{"compound": "monoclinic KO3Cl", "space_group": "P21/m", "system": "F substituting for Cl, 1 in 8", "lab value": "undoped KO3Cl (P21/m): band gap = 8.0 eV (reflection and photoemission yield spectra)", "method": "GGA-PBE", "computed largest gap near EF [eV]": 1.878, "computed E_gap (HOMO-LUMO) [eV]": 1.878}
{"compound": "NbSSe", "system": "Br substituting for Se in a sheet, 8.33% Br", "method": "RPBE", "density of states within about 0.4 eV of the Fermi energy [states/eV per atom]": 0.608}
{"compound": "tin niobium vanadium sulfide (SnNbVS₆)", "space_group": "Cm", "system": "neutral S vacancy (Vac_S) (next to 2 Nb and 1 Sn), 27 atoms/cell", "method": "PBE+D3(BJ)", "density of states within about 0.4 eV of the Fermi energy [states/eV per atom]": 0.459, "spin polarisation near the Fermi level [%]": 17.56, "net spin magnetization integrated over the cell [μB]": 2.139, "maximum site-projected spin moment [μB]": 0.918}
{"compound": "Pt-Cu compound PtCu₃", "space_group": "Pm-3m", "system": "(1 1 1) slab, 8.6 Å thick film", "method": "GGA-PBE", "avg. NN distance rNN [angstrom]": 2.605, "film thickness measured between the outermost atomic centers [angstrom]": 6.436, "minimum interatomic distance [angstrom]": 2.597}
{"compound": "ordered Sn₀.₂₅Ge₀.₇₅(1 0 0)", "space_group": "Pmn2₁", "system": "hydrogen-terminated film, 8.4 Å thick", "method": "GGA-PBEsol", "ionisation energy [eV]": 4.71}
{"compound": "Hf₃N₂O₃", "space_group": "Cmcm", "method": "revPBE", "computed largest gap near EF [eV]": 3.337, "computed E_gap (HOMO-LUMO) [eV]": 3.337}
{"compound": "Mg3SSe2", "space_group": "I-4m2", "system": "Sb substituting for Se, 25% Sb", "method": "r²SCAN", "lattice parameter a [angstrom]": 4.090, "unit-cell edge length c [angstrom]": 18.71, "mean dopant–neighbour distance over the 4 closest atoms [angstrom]": 2.759, "relative change in volume per atom [%]": 4.705}
{"compound": "yttrium scandium oxide (YSc₃O₆)", "space_group": "R3", "method": "SevenNet-0 (machine-learned potential)", "volume [Å³/atom]": 13.0}